| Compound | Space group | observed | Method | Remark | ΔHf [eV per atom] |
|---|---|---|---|---|---|
| Ir₈Mg | No. 139 | - | MACE-MPA-0 (machine-learned potential) | - | -0.05 |
| MoNb | No. 12 | - | DFT (PBEsol) | - | -0.11 |
| BiCuSb | No. 107 | - | rVV10 | - | 0.23 |
| Hf₂NiSi₄Zr | No. 25 | - | r2SCAN meta-GGA | - | -0.49 |
| As₃P₂SbSc₃Ti₃ | No. 8 | - | PET-MAD-S 1.6 (machine-learned potential) | - | -1.23 |
| Cu4Rh | I4/m | - | optPBE-vdW | - | 0.02 |
| AgLaPd₄ | No. 216 | - | HSE06 hybrid DFT | - | -0.66 |
| CoFe₄Hf | No. 216 | - | PET-OMat-S (machine-learned potential) | - | -0.12 |
| MgNi₄Ti₃ | No. 166 | - | vdW-DF-C09 | doubtful: it includes the strain energy of another functional's geometry | -0.36 |
| ordered Mg₀.₂₅Zn₀.₇₅Se₀.₂₅Te₀.₇₅ | No. 160 | - | SG4 | - | -0.54 |
| NbReSTe₃ | No. 156 | - | r2SCAN+SOC | doubtful: it includes the strain energy of another functional's geometry | -0.24 |
| double perovskite AlH₆K₂Li | - | - | RPA@r2SCAN | - | -0.37 |
| V2Ta3Nb2C7 | R3m | - | DFT-LDA | doubtful: it includes the strain energy of another functional's geometry | -0.63 |
| Al₄NPSb₂ | No. 160 | - | r2SCAN meta-GGA | - | -0.24 |
| La2BiO2 | I4/mmm | - | vdW-DF | - | -2.85 |
| AsCo₄O₄P₃ | No. 8 | - | r2SCAN meta-GGA | - | -1.03 |
| FeMnPdPt | No. 119 | - | SevenNet-l3i5 (machine-learned potential) | not the ground state | -0.25 |
| Ti3Al | Pm-3n | Ti3Al (P63/mmc): formation enthalpy -96 kJ/mol | r2SCAN meta-GGA | - | -0.23 |
| Co₂NiPtSi₂ | No. 115 | - | r2SCAN meta-GGA | - | -0.37 |
| Co₄Ge₄Ta₃ | No. 71 | - | DFT (PBEsol) | - | -0.37 |
| Ga5Sb2AsTe3 | Pmm2 | - | DFT (PBEsol) | - | -0.21 |
| Pd6SiSb | P4/mmm | - | DFT (PBEsol) | - | -0.43 |
| GeSi₃Sn₂ | No. 156 | - | MACE-MPA-0 (machine-learned potential) | - | 0.13 |
| Ba₃H₁₄SrZn₃ | No. 157 | - | r2SCAN meta-GGA | - | -0.35 |
| Cu₃Ta | No. 225 | - | PBEsol+SOC | - | 0.10 |
| Al₄N₃P | No. 8 | - | MS-B86bl | - | -0.89 |
| ordered Cs₀.₇₅Rb₀.₂₅F | No. 229 | - | DFT (PBEsol) | - | -2.58 |
| Rb2CdGeO4 | I-4 | - | DFT (PBEsol) | - | -1.63 |
| AgIr₈ | No. 139 | - | HSE06 hybrid DFT | doubtful: it includes the strain energy of another functional's geometry | 0.39 |
| Sc2Ru6C | Fm-3m | - | DFT (PBEsol) | - | -0.18 |
| Ta12AlSi5C6 | P-62m | - | OFR2 | doubtful: it includes the strain energy of another functional's geometry | -0.56 |
| AlMnPd₆ | No. 123 | - | r2SCAN meta-GGA | - | -0.49 |